First-principles data

| Compound | Space group | Case | Theory | Remark | Result | experiment |
|---|---|---|---|---|---|---|
| RbNiGeO4 | Pna21 | - | PBE+U | - | cell parameter a 8.947 Å; b 9.460 Å; c lattice constant 5.609 Å | - |
| W2Mo2S7Se | Pm | - | GFN1-xTB (tight binding) | - | atomic volume 18 Å^3/atom | - |
| MgSnO3 | R3c | at 5 GPa | HSE06@PBE | - | computed minimum direct band gap 4.474 eV | - |
| SnSi7 | P-4m2 | cell parameters taken from GeSi7 | PET-OMat-S (machine-learned potential) | - | bulk elastic modulus 100 GPa | - |
| Hf5ZrN6 | P-6m2 | external pressure of 4 GPa | AM05 | - | atomic volume 11 Å^3/atom | - |
| Cu3Au-type Nb3Si | - | - | vdW-DF-C09 | doubtful: the cell is unstable against strain in DFT | elastic modulus C11 119.6 GPa; elastic modulus C12 222.6 GPa; elastic modulus C44 78.39 GPa | - |
| BeZnS2 | R3m | +1% biaxial strain in the (0001) plane | HSE06+D3(BJ) | - | computed bandgap energy 3.9 eV | - |
| CuCr2O4 | Fd-3m | - | PET-OMat-S (machine-learned potential) | - | atomic volume 11 Å^3/atom | CuCr2O4 (I41/amd): volume = 10.10 Å³/atom (293 K, diffraction) |
| CdZnSSe | Pmm2 | +0.8% [001] uniaxial strain | PBE | - | atomic volume 25 Å^3/atom | - |
| SrTiO3 | P4/mbm | - | PBEsol | - | calculated density 5.141 g/cm3; average distance from each atom to its closest neighbor 2.108 Å; cell parameter a 5.514 Å; c lattice constant 3.899 Å; average nearest-neighbor distance at the 6-coordinate Ti site 1.950 Å | SrTiO3 (Pm-3m): density = 5.11 g/cm³ (theoretical full density) |
| cubic perovskite CaSnO3 | - | external pressure of 4 GPa | vdW-DF | - | computed bandgap energy 1.0 eV | CaSnO3 (Pnma) at ambient pressure: band gap = 4.6 eV (powder, diffuse reflectance) |
| Bi2CoNiO6 | P4mm | -2% [001] uniaxial strain | LDA | - | magnetic moment per atom 0.0 μ_B/atom | - |
| CuGaSe2 | P4/mmm | - | PBE+D3(BJ) | doubtful: it includes the strain energy of another functional's geometry | formation energy per atom -0.3 eV per atom | CuGaSe2 (I-42d): formation enthalpy = -316.6 kJ/mol |
| PbCdSSe | R3m | - | PBEsol | - | atomic volume 24 Å^3/atom | - |
| NiPtAl6 | P-6m2 | - | PW91 | - | electronic density of states near the Fermi level (within about 0.2 eV) 0.489 states/eV per atom | - |
| Zr3Al | Pm-3n | - | PET-OMat-S (machine-learned potential) | - | atomic volume 21 Å^3/atom | Zr3Al (Pm-3m): volume = 21.18 Å³/atom (diffraction) |